Simulation summary

[PET-OMat-S (machine-learned potential)] Nb₂Mn in #139: bulk modulus = 183 GPa
[r2SCAN] Y5O7 in C2/m, +4.5% uniaxial strain along [010], other dimensions held: mean distance to the nearest neighbour = 2.292 Å, shortest distance from Y to its first shell of neighbours = 2.235 Å, longest distance from Y to its first shell of neighbours = 2.609 Å
[PET-OMat-S (machine-learned potential)] Ca2CuO3 in Immm: volume = 13 Å³/atom; vs measured: volume = 12.56 Å³/atom (diffraction)
[HSE06] CsHg in #2: bulk modulus = 5 GPa
[HSE06] Na₂AuBi₃ZrS₈ in #12: computed band gap = 1.1 eV
[GLLB-SC] Au₂ZnSiSe₄ in #31, uniaxially strained by -2% along [001]: computed smallest direct gap = 1.884 eV
[SevenNet-0 (machine-learned potential)] Ta₂SnSe₄ in #44, (100) biaxial strain, ε∥ = +3.6%, ε⊥ = 0: energy relative to the unstrained cell = 16.79 meV/atom, mean in-plane stress, positive in tension = 2.647 GPa
[PBEsol] BaGe₂As₂ in #105, [001]–[100] shear strain: +1.5%: energy relative to the unstrained cell = 0.569 meV/atom, shear stress = 0.465 GPa
[PBEsol] Pd₅Ni₄ in #71, uniaxially strained by +1% along [100]: volume = 13 Å³/atom
[HSE06] FePdSe₄ in #2 (remark: doubtful: it includes the strain energy of another functional's geometry): energy relative to the P21/c order = -9.221 meV/atom
[LDA] CaZnAsI in #166, [11̄00]–[0001] shear strain: +5.4%: hole mass (harmonic mean over directions) = 0.272 m_e, energy relative to the unstrained cell = 1.514 meV/atom, shear stress = 0.209 GPa
[r2SCAN] MgPd₅Al₄ in #123, (100) biaxial strain, ε∥ = -3%, ε⊥ = 0: density of states within about 0.2 eV of the Fermi level = 0.312 states/eV per atom, mean in-plane stress, positive in tension = -11.00 GPa
[r²SCAN+SOC] Ti4Ir2Si3Ge in Cm (remark: doubtful: it includes the strain energy of another functional's geometry): energy relative to the Amm2 order = -0.376 meV/atom
[HSE06] LaCu₆As₂ in #123 (remark: doubtful: it includes the strain energy of another functional's geometry): energy of formation = -0.4 eV/atom
[PBEsol] Ti₂RuC in #194 (remark: without LO-TO splitting): top optical phonon = 620 cm-1
[revTPSS] Sc2Hg3Sb4 in P-43m: hole mass (harmonic mean over directions) = 0.121 m_e